crystal & symmetry & system & experimental value & functional & remark & result \\
\hline
zinc-blende boron nitride & - & -1.5% [110] uniaxial strain & - & PBE & - & strain energy per atom 4.046 meV/atom; uniaxial stress (tension positive) -13.90 GPa \\
L12 scandium trialuminide & - & -1.5% biaxial strain parallel to (110) & - & r²SCAN & - & volume per atom 16.7 A^3/atom \\
LaRhSi3 & I4mm & - & - & PET-OMat-S (machine-learned potential) & - & ΔH_f -0.84 eV atom⁻¹ \\
HgPb3F8 & Pm-3m & - & - & PBEsol & - & transverse elastic wave velocity in the polycrystal 1.647 km/s; elastic Debye temperature θ_D 218.3 K \\
Ag & Fm-3m & at 1.5 GPa & Ag (Fm-3m) at ambient pressure: volume = 17.06 Å³/atom (diffraction) & PBEsol & - & volume per atom 16.4 A^3/atom \\
NaLi3S2 & Pn-3m & - & - & r²SCAN & doubtful: it includes the strain energy of another functional's geometry & ΔH_f -1.39 eV atom⁻¹ \\
marcasite-type iron diselenide & Pnnm & - & thermal conductivity = 7.96 W/(m K) (polycrystal, 99.7% dense, 300 K, less the electrons' part, laser flash) & PBEsol & - & min. optical phonon freq. at Γ (imag. as negative) 149.4 cm-1; lattice thermal conductivity at room temperature, averaged over x, y and z 30.35 W/(m·K); mean phonon thermal conductivity κ_ph at room temperature, excluding phonon-isotope scattering 36.08 W/(m·K) \\
α-potassium hydrogen fluoride & - & P = 4 GPa & KHF2 (I4/mcm) at ambient pressure: volume = 13.68 Å³/atom (diffraction) & PBEsol & - & volume per atom 12.0 A^3/atom \\